First-principles data

1. RhAuSn2 in P-3m1: PBEsol ΔEf -0.37 eV/atom
2. MgNdCo2P2 in P-3m1: SevenNet-l3i5 (machine-learned potential) ΔEf -0.82 eV/atom
3. EuGe2-type CaSi2 in P-3m1: LDA ΔEf -0.44 eV/atom [lab value: CaSi2 (C12, R-3m): formation enthalpy = -151 kJ/mol (298 K)]
4. monoclinic ordered BaCaSi₀.₅Ge₀.₅S₄ in No. 6: PET-MAD-S 1.6 (machine-learned potential) ΔEf -1.77 eV/atom
5. cubic Mn₄Ni₄BiSb₃ in No. 215: HSE06 ΔEf -0.39 eV/atom
6. tetragonal Hf₃In₂Al in No. 123: r2SCAN ΔEf -0.31 eV/atom
7. WReSe3Te in P3m1: r²SCAN+rVV10 (remark: doubtful: it includes the strain energy of another functional's geometry) ΔEf -0.27 eV/atom
8. tetragonal AuAg in No. 141: LDA ΔEf -0.05 eV/atom [lab value: Ag0.5Au0.5 (alloy, Fm-3m): formation enthalpy = -0.95 kcal/mol, or -0.0412 eV/atom (solid solution)]
9. monoclinic ordered In₀.₂₅Ga₀.₇₅As₀.₇₅Sb₀.₂₅ in No. 6: optPBE-vdW ΔEf -0.23 eV/atom
10. trigonal Nb₅VCN₅ in No. 156: rev-vdW-DF2 (remark: doubtful: it includes the strain energy of another functional's geometry) ΔEf -1.15 eV/atom
11. tetragonal BaRaTe₆ in No. 81: mBEEF ΔEf -1.01 eV/atom
12. Heusler Co2MnGa in Fm-3m: r²SCAN+rVV10 ΔEf -0.27 eV/atom [lab value: formation enthalpy = -120 kJ/mol (powder, 298 K, high-temperature direct synthesis calorimetry)]
13. rhombohedral GeSc₂Se₄ in No. 160: r2SCAN (remark: doubtful: it includes the strain energy of another functional's geometry) ΔEf -1.41 eV/atom
14. hexagonal Sc₂S in No. 194: PET-MAD-S 1.6 (machine-learned potential) ΔEf -1.33 eV/atom
15. monoclinic MgAg₂SnSe₃Te in No. 8: r2SCAN ΔEf -0.52 eV/atom
16. monoclinic ordered AgBS₀.₅TeSe₀.₅ in No. 5: PET-MAD-S 1.6 (machine-learned potential) ΔEf -0.06 eV/atom
17. trigonal BaCdO₂ in No. 152: WC ΔEf -1.95 eV/atom
18. cubic Co₇Ge in No. 225: LDA (remark: doubtful) ΔEf -0.05 eV/atom
19. orthorhombic ordered Cd₀.₂₅Zn₀.₇₅S₀.₅Se₀.₅ in No. 38: vdW-DF3-opt1 ΔEf -0.71 eV/atom
20. hexagonal HfAuAl in No. 187: SCAN (remark: doubtful: it includes the strain energy of another functional's geometry) ΔEf -0.75 eV/atom
21. rhombohedral ordered Cd₀.₅Zn₀.₅Se₀.₇₅Te₀.₂₅ in No. 160: LDA ΔEf -0.52 eV/atom
22. Lu3AgO6 in P-1: rev-vdW-DF2 (remark: doubtful: it includes the strain energy of another functional's geometry) ΔEf -2.89 eV/atom
23. rhombohedral ordered Mg₀.₂₅Zn₀.₇₅S₀.₇₅Se₀.₂₅ in No. 160: LDA ΔEf -0.98 eV/atom
24. monoclinic ordered Zn₀.₇₅Hg₀.₂₅Se₀.₅S₀.₂₅Te₀.₂₅ in No. 6: r2SCAN ΔEf -0.61 eV/atom